First-principles data

DFT (LDA) predicts that RbHSO3 (P-1) (remark: doubtful: it includes the strain energy of another functional's geometry) has a formation energy from the elements of -1.77 eV per atom.
When InTe (Fm-3m) is measured, the volume is 29.22 Å³/atom (diffraction). DFT-r2SCAN predicts that InTe (indium(II) telluride) (P6_3/mmc) has a V/N of 30.6 Å³ per atom.
DFT-r2SCAN gives Ce2IrPtSi2 (Imm2) (1 + 1 superlattice) an Ir–neighbour distance averaged over the 3 closest atoms of 2.397 angstrom.
Experiment gives IrO2 (P42/mnm) a volume of 10.68 Å³/atom (diffraction). DFT-PBEsol predicts that IrO2 (Pa-3) has a V/N of 9.7 Å³ per atom.
DFT-PBEsol predicts that LaAlY2Ag4 (P4/nmm) (2 + 2 superlattice) has a V/N of 21.9 Å³ per atom.
DFT-HSE06 predicts that Ir2SiGeP2 (Pm) (2:2 superlattice) has a theoretical E_gap of 0.48 eV.
DFT-HSE06 gives NiAs-type TiSe (P63/mmc) an average DOS within approximately ±0.4 eV of the Fermi level of 0.392 states/eV per atom.
DFT-PBEsol predicts that Ti4Zn2ON (C2/m) (2 + 2 superlattice) has a formation energy from the elements of -1.33 eV per atom.
PBEsol+SOC gives ReWTe4 (P-6m2) (1:1 superlattice) an average DOS within approximately ±0.4 eV of the Fermi level of 0.503 states/eV per atom and a maximum site-projected spin moment of 0.006 Bohr magnetons.
DFT-r2SCAN predicts that BaGe2 (barium digermanide) (P-3m1) has a formation energy from the elements of -0.61 eV per atom.
v2-sregTM gives HfCoPdIn (P4/nmm) a magnetic moment per atom of 0.25 μB/atom.
rev-vdW-DF2 predicts that BaCa2Zn2CdIn (R-3m) (2:2 superlattice) (remark: doubtful: it includes the strain energy of another functional's geometry) has a formation energy from the elements of -0.30 eV per atom.
MS-B86bl predicts that HfSb2 (hafnium diantimonide) (P4/nmm) has an average DOS within approximately ±0.4 eV of the Fermi level of 0.350 states/eV per atom.
PBEsol+DMFT gives TaVMo2Mn2Ge2 (P-4m2) (1:1 superlattice) a theoretical E_gap of 0.00 eV.
DFT-r2SCAN predicts that RuPtCuAl3 (Cmmm) (2:2 superlattice) has a Pt–neighbour distance averaged over the 14 closest atoms of 2.810 angstrom.
DFT-r2SCAN predicts that SrCaO2 (R-3m) (2:2 superlattice) has a compression modulus of 103 GPa.